Sb2O5 (C2/c): theory against experiment

Cohesive energy: calculated: RPA, on the r2SCAN structure 3.96 eV/atom; the RPA on formation and cohesion (on r2SCAN's orbitals) 3.96 eV/atom; diffusion Monte Carlo, on the r2SCAN structure 4.3 eV/atom; AFQMC on cohesion (with the RPA's size correction) 4.13 eV/atom; diffusion Monte Carlo on cohesion (with LDA's fixed nodes) 4.28 eV/atom; PBE 4.19 eV/atom; r2SCAN+rVV10 4.33 eV/atom; r²SCAN 4.17 eV/atom; the RPA on formation and cohesion (on PBEsol's orbitals) 3.85 eV/atom; AFQMC, on the r2SCAN structure 4.13 eV/atom | experiment: 4.2 eV per atom
Volume: calculated: HSE06+D3 11.2 Å³/atom; MACE-MPA-0 (machine-learned potential) 11.97 Å³/atom; HSE06 11.48 Å³/atom; vdW-DF-cx 11.69 Å³/atom; PBE 12.1 Å³/atom; BEEF-vdW 12.22 Å³/atom; PBEsol 11.66 Å³/atom; B3LYP 11.87 Å³/atom; r2SCAN+U 11.53 Å³/atom; r²SCAN 11.53 Å³/atom; LDA 11.29 Å³/atom; PBE+D3 11.79 Å³/atom; PBE0 11.47 Å³/atom; PET-OMATPES (a learned potential that was trained on r2SCAN), at its own relaxed structure and not DFT's 11.49 Å³/atom | experiment: 11.37 Å³/atom (diffraction)
Density: calculated: PBE 6.34 g/cm³; HSE06 6.68 g/cm³; r2SCAN+rVV10 6.73 g/cm³; r²SCAN 6.65 g/cm³; r2SCANh 6.74 g/cm³; r2SCAN+U 6.65 g/cm³ | experiment: 6.7 g/cm³